First-principles data

[DFT (PBE)] C14 YMg2 (P63/mmc): B_0 = 43 GPa
[r2SCAN meta-GGA] cesium manganese vanadium oxide Cs4Mn3V4O15 (C2/m): formation enthalpy = -2.41 eV atom⁻¹
[r²SCAN+rVV10] silver copper fluoride Ag3CuF6 (R-3): mean atomic volume = 12.9 Å^3/atom
[HSE06 hybrid DFT] KAg3HgS3 (P-6c2): theoretical smallest direct band-gap energy E_g,dir = 1.50 eV
[r²SCAN+U] double perovskite Ba2NiMoO6 (Fm-3m): magnetic moment per atom = 0.00 Bohr magnetons per atom
[r²SCAN+U] CaFe2O4-type CaCo2O4: B_0 = 216 GPa
[r2SCAN meta-GGA] ScNiAl (Cmcm): ρ = 4.71 g cm⁻³, formation energy ΔE_cp relative to the most competing phases = 24 meV per atom, energy of cohesion = 4.71 eV atom⁻¹, Fermi-level density of states = 0.60 per eV per atom
[r2SCAN meta-GGA] uranium osmium carbide U2Os2C (P4/mmm), spin polarization neglected: shear modulus μ = 31.7 GPa, Young modulus = 90.7 GPa
[r2SCAN meta-GGA] calcium bismuth oxide Ca6BiO8 (Fm-3m) (remark: the magnetic order is undecided): magnetic moment per atom = 0.03 Bohr magnetons per atom
[PBEsol+DMFT at 600 K] strontium cobalt oxide Sr2CoO3 (C2/m), double counting: following, kelvin: 600: proportion of states on the magnetic ions at the poorer edge of the DMFT band gap, defined as 0 if the gap is absent or set by a broad band = 38 %, average long-lived magnetic moment of the Co atoms from DMFT = 2.8 μB
[r²SCAN+rVV10] AcZn2GeSi (P4/nmm): B_0 = 79 GPa
[DD-r²SCANH] Na2LiScO2(N3)2 (C2/m): lowest direct band-to-band transition energy minus band gap in DD-r2SCANH = 0.32 eV
[DFT (PBE)] gallium tantalum selenide GaTa4Se8 (F-43m): ρ = 8.18 g cm⁻³, formation energy ΔE_cp relative to the most competing phases = 14 meV per atom, energy of cohesion = 5.07 eV atom⁻¹, Fermi-level density of states = 0.59 per eV per atom
[r²SCAN+U] Mn2VF6 (R3): largest local moment = 4.23 μB, saturation magnetisation μ_0M_s = 0.65 T, energy of the lowest non-ferromagnetic order relative to the ferromagnetic state = -16 meV per magnetic atom
[DFT (PBE)] Na6O(CO3)2 (P-3): formation enthalpy = -1.58 eV atom⁻¹
[r²SCAN+rVV10] LiOCN (R3m): ρ = 1.93 g cm⁻³, formation energy ΔE_cp relative to the most competing phases = 99 meV per atom, energy of cohesion = 5.34 eV atom⁻¹
[HSE06 hybrid DFT] LuTlPo2 (P63/mmc): theoretical band gap E_g = 0.63 eV
[r2SCAN meta-GGA] LiMgPdSn-type VFeCoSi: shear modulus μ = 113 GPa, Young modulus = 293 GPa
[r²SCAN+U] vanadium molybdenum oxide VMo3O6 (R-3): formation enthalpy = -2.07 eV atom⁻¹
[r2SCAN meta-GGA] cesium copper fluoride CsCuF5 (C2/m): ρ = 3.84 g cm⁻³, formation energy ΔE_cp relative to the most competing phases = 16 meV per atom, energy of cohesion = 3.17 eV atom⁻¹
[r2SCAN meta-GGA] Lu3BiO3 (Imm2): formation enthalpy = -2.85 eV atom⁻¹
[r2SCAN meta-GGA] VFe2B2 (Pmma): mean atomic volume = 9.3 Å^3/atom
[r²SCAN+rVV10] potassium platinum chloride K2Pt5Cl12 (P-1): formation enthalpy = -0.91 eV atom⁻¹
[DFT (PBE)] NaAlH4 (Cmcm): magnetic moment per atom = 0.00 Bohr magnetons per atom
[r2SCAN meta-GGA] KOsO2(OH)2 (P21): mean atomic volume = 10.3 Å^3/atom
[r2SCAN meta-GGA] CaBiO2Cl (I4mm): magnetic moment per atom = 0.00 Bohr magnetons per atom
[DFT (PBE)] Zr-Ti-Nb compound ZrTiNb (P3m1): magnetic moment per atom = 0.00 Bohr magnetons per atom
[r2SCAN meta-GGA] calcium magnesium vanadium oxide CaMgV2O4 (R-3m): ρ = 4.54 g cm⁻³, formation energy ΔE_cp relative to the most competing phases = 57 meV per atom, energy of cohesion = 5.69 eV atom⁻¹
[r²SCAN+D4] lithium niobium oxide LiNb3O6 (Immm): theoretical band gap E_g = 0.00 eV
[HSE06 hybrid DFT] Mg4TiSi3O12 (P1): theoretical band gap E_g = 6.25 eV
[DFT (PBE)] hexagonal delafossite CuScO2: mean atomic volume = 13.0 Å^3/atom; vs lab value: volume 12.78 Å³/atom (200 K, diffraction)
[r2SCAN meta-GGA] Zr-Mo-Be compound ZrMoBe4 (F-43m): formation enthalpy = -0.17 eV atom⁻¹